the Zn<sub>2</sub>SSe (10-10) surface (space group #186) (10.3 Å slab) was studied in r²SCAN, where its valence band maximum below the vacuum level equals 5.8 eV. A neutral As-on-Ga antisite (next to 1 As and 3 Sb) in CuPt-ordered Ga2AsSb (space group R3m) (28-atom cell) was studied in revPBE+D3(BJ), where its near-Fermi-level density of states (DOS, window half-width ≈ 0.4 eV) equals 0.130 states/eV per atom. Neutral antisite Al on the Ir sublattice (site 3 of 3) in Ir<sub>5</sub>CoAl<sub>6</sub> (space group #65) (pure-element reservoirs, 36-atom supercell) was studied in PET-OMat-S (machine-learned potential), where its defect formation enthalpy ΔH<sub>f</sub> equals 2.5 eV. Within PBE, a neutral missing Ge atom in GeSi<sub>5</sub> (space group #119) (Si-rich limit, 30-atom supercell) is found to have a defect formation enthalpy ΔH<sub>f</sub> of 3.4 eV. the AgCuAl<sub>3</sub> (11-20) surface (space group #156) (6.3 Å slab) was studied in PBEsol, where its near-Fermi-level density of states (DOS, window half-width ≈ 0.2 eV) equals 0.262 states/eV per atom. The (010) surface of W3Ge2Si4 (space group C2/m) (6.9 Å film) was studied in PW91 (remark: doubtful: it includes the strain energy of another functional's geometry), where its surface energy σ equals 2.0 J m⁻². Within r2SCAN+SOC, the TiZrN<sub>2</sub> (110) surface (space group #123) (4.4 Å slab) is found to have a near-Fermi-level density of states (DOS, window half-width ≈ 0.2 eV) of 0.534 states/eV per atom. A neutral missing Sn atom in Sn<sub>2</sub>CSi<sub>5</sub> (space group #35) (32 atoms per supercell) was studied in vdW-DF-cx, where its theoretical occupied-unoccupied gap equals 0.000 eV. HfMoN<sub>2</sub> (space group #187) was studied in PBE, where its Debye temperature Θ<sub>D</sub> from the average sound velocity equals 590.0 K. Within PBE, an Ag-for-Co substitution in fluorite-type CoSi<sub>2</sub> (sublattice concentration 1/8) is found to have a cell length a of 5.440 angstrom, a mean distance between the dopant and its 8 nearest neighbours of 2.531 angstrom and a relative change in volume per atom of 3.896 %. A neutral O interstitial in ZrTa4C5 (space group C2/m) (30-atom cell) was studied in r²SCAN, where its near-Fermi-level density of states (DOS, window half-width ≈ 0.4 eV) equals 0.256 states/eV per atom. Within PBEsol, a Nb-for-Ti substitution (site 2 of 2) in WTi<sub>4</sub>C<sub>5</sub> (space group #166) (x_Nb = 8.33%) is found to have a near-Fermi-level density of states (DOS, window half-width ≈ 0.4 eV) of 0.277 states/eV per atom. the hexagonal WN (11-20) surface (space group #187) (7.2 Å slab) was studied in PBE, where its mean distance to the closest neighbouring atom equals 2.143 angstrom, its film thickness measured between the outermost atomic centers equals 5.609 angstrom and its shortest interatomic distance d<sub>min</sub> equals 2.108 angstrom. Within PET-OMat-S (machine-learned potential), Ge<sub>3</sub>SiC (space group #8) is found to have an atomic volume of 18 Å³ per atom. Fe<sub>4</sub>Co<sub>3</sub>Ni (space group #123) was studied in EAM (force field), where its bulk modulus equals 171 GPa. the cubic K<sub>2</sub>SiF<sub>6</sub> (110) surface (8.6 Å slab) was studied in r²SCAN, where its valence band maximum below the vacuum level equals 8.7 eV. Within PBEsol, a Zn-for-Si substitution (next to 2 Co and 2 Ni) in CoNi<sub>2</sub>Si<sub>6</sub> (space group #71) (sublattice concentration 1/24) is found to have an energy of substitution of 0.6 eV. Within PBE, the wurtzite CdTe (10-10) surface (4.0 Å slab) is found to have a mean distance to the closest neighbouring atom of 2.798 angstrom, a film thickness measured between the outermost atomic centers of 2.093 angstrom and a shortest interatomic distance d<sub>min</sub> of 2.798 angstrom. Within PBE, neutral N at an interstitial site in TaC (space group #139) (referenced to the elemental phases, 32 atoms per supercell, biaxial ε<sub>∥</sub> = -2% in (001)) is found to have a defect formation enthalpy ΔH<sub>f</sub> of 4.7 eV. Within HSE06@PBE, the orthorhombic ZnGeN<sub>2</sub> (010) surface (space group #33) (9.7 Å slab) is found to have a theoretical bandgap of 2.8 eV. In experiments on bulk ZnGeN2 (Pna21), the band gap is 3.4 eV (direct). Within PBE, an Au-for-Pd substitution (11-fold site) in Pd<sub>6</sub>GeSi<sub>2</sub> (space group #157) (sublattice concentration 1/18) is found to have a near-Fermi-level density of states (DOS, window half-width ≈ 0.4 eV) of 0.178 states/eV per atom. the β-Si<sub>3</sub>N<sub>4</sub> (0001) surface (space group #176) (7.3 Å slab) was studied in PBEsol, where its theoretical E<sub>g</sub>^dir equals 1.783 eV. Measurements on bulk Si3N4 (cubic spinel, Fd-3m) find a band gap of 4.8 eV (powder, soft X-ray absorption and emission spectroscopy). Within PBE, MgZnF<sub>4</sub> (space group #65) (in-plane biaxial strain of -2%, (001)-oriented, i.e. {001} in the tetragonal setting) is found to have a cell length a of 6.568 angstrom, a lattice parameter b of 6.591 angstrom and a unit-cell parameter c of 3.189 angstrom. The (100) surface of lautite (CuAsS) (space group Pnma) (5.6 Å film) was studied in LDA, where its theoretical E<sub>g</sub>^dir equals 0.381 eV. Within PBE, the PbCdTe<sub>2</sub> (11-20) surface (space group #166) (6.6 Å slab) is found to have a valence band maximum below the vacuum level of 4.5 eV. Within HSE06@PBE, a neutral missing O atom (site 4 of 4) in SnSi<sub>3</sub>O<sub>8</sub> (space group #5) (24 atoms per supercell) is found to have a theoretical largest eigenvalue gap in the neighborhood of the Fermi level of 5.392 eV and a theoretical occupied-unoccupied gap of 5.392 eV. A neutral missing Ge atom in Ta<sub>4</sub>GeC<sub>3</sub> (space group #215) (pure-element reservoirs, 64-atom supercell) was studied in r²SCAN, where its defect formation enthalpy ΔH<sub>f</sub> equals 1.9 eV. Within PBE+D3(BJ), the (11-20) surface of GeSiCSn (space group P3m1) (5.6 Å film) (remark: doubtful: it includes the strain energy of another functional's geometry) is found to have a surface energy σ of 1.2 J m⁻². A neutral missing O atom (3-fold site) in beta-Mn<sub>2</sub>V<sub>2</sub>O<sub>7</sub> (33 atoms per supercell) was studied in SCAN, where its net spin magnetization integrated over the cell equals 32 μB and its highest spin moment of any atom equals 4.387 μB. The (001) surface plane of ordoñezite (ZnSb<sub>2</sub>O<sub>6</sub>) (18.7 Å slab) was studied in PBE+D3(BJ), where its electron affinity (EA) equals 6.2 eV. Within PBE0@PBE, a freestanding sheet of β-GaSe (space group #194) (1 monolayer) is found to have an electron affinity (EA) of 3.1 eV. When GaSe (phase not stated) is measured, the electron affinity is 3.35 eV. The (100) surface of ZrTiSi2 (space group Pmn21) (5.6 Å film) was studied in PET-OMat-S (machine-learned potential), where its surface energy σ equals 1.8 J m⁻².